Calculated properties

Calculations on Ru2IrNi in P2/m (under 10 GPa pressure) with PBE yield an atomic volume of 12.9 Å³/atom. Calculations on Zr2FeBiTe2 in P-4m2 ((001) in-plane biaxial strain of +3%) with PBEsol yield an atomic volume of 22.9 Å³/atom. Calculations on Hf4C3Si in P63/mmc with r²SCAN yield an atomic volume of 14.0 Å³/atom. Calculations on SnGeSi6 in R3m with r²SCAN yield an atomic volume of 22.0 Å³/atom. With MACE-MPA-0 (machine-learned potential), we obtain for Pb6MgSe7 in R-3m an atomic volume of 28.8 Å³/atom. Calculations on Co3PdMn2 in P3m1 with MACE-MPA-0 (machine-learned potential) yield an atomic volume of 12.0 Å³/atom. With PET-OMAD-S+D3(BJ) (machine-learned potential), we obtain for Bi6Te5Se in P3m1 an atomic volume of 30.9 Å³/atom. Calculations on Fe2CoNi in P4/mmm ((001) in-plane biaxial strain of +1%) with MACE-MPA-0 (machine-learned potential) yield an atomic volume of 11.8 Å³/atom. With rev-vdW-DF2, we obtain for Sn3GeSe4 in Pm an atomic volume of 26.3 Å³/atom. With PBEsol, we obtain for L10 FePd (under 10 GPa pressure) an atomic volume of 12.6 Å³/atom. With PET-OMat-S (machine-learned potential), we obtain for TiMoGe2Si2 in C2 ((100) in-plane biaxial strain of -1.2%) an atomic volume of 14.5 Å³/atom. With r2SCAN+rVV10, we obtain for alpha-Li3N an atomic volume of 10.9 Å³/atom. As measured, it has a volume of 11.36 Å³/atom (diffraction).